Calculated properties

According to MACE-MPA-0 (machine-learned potential), tantalum pentoxide (Cmmm, #65) (+1.5% uniaxial strain along [001]) has a volume of 14.4 Å³ per atom. As measured, unstrained Ta2O5 (Pmmm) has a volume of 12.73 Å³/atom (diffraction).
According to PBE, a two-dimensional crystal of ScSbSe2Te has a lowest optical phonon at the zone centre (negative if imaginary) of 47.06 cm⁻¹.
According to vdW-DF-cx, Hf2ZrNbO8 (Amm2, #38) (+1.5% shear strain between [001] and [010]) (remark: doubtful) has a density of states within about 0.4 eV of the Fermi level of 0.305 states/eV per atom.
According to r²SCAN, NaAuC2N2 (R-3, #148) (at 2.5 GPa) has a lattice constant a of 6.197 Å, a lattice constant c of 25.52 Å, a density of 4.789 g/cm³, a mean distance to the nearest neighbour of 1.510 Å, a shortest distance from Na to its first shell of neighbours of 2.399 Å and a longest distance from Na to its first shell of neighbours of 2.481 Å.
According to GFN1-xTB (tight binding), PbGe7 (P3m1, #156) has a lowest optical phonon at the zone centre (negative if imaginary) of 27.78 cm⁻¹.
At the r2SCAN+D3(BJ) level, PbFCl-type calcium hydride bromide (-1% biaxial strain in the (001) plane) shows a lowest optical phonon at the zone centre (negative if imaginary) of 82.31 cm⁻¹.
According to GLLB-SC, ordered Ga0.25Al0.75As0.25Sb0.75 (Cm, #8) (-2% biaxial strain in the (100) plane) has a hole mass (harmonic mean over directions) of 0.198 m_e.
At the SevenNet-l3i5 (machine-learned potential) level, iron monosilicide (P6_3/mmc, #194) (started as NiAs type) shows an energy of formation of -0.41 eV per atom. As measured, FeSi (P213) has a formation enthalpy of -19.2 kcal/mol (298 K, listed as formation energy).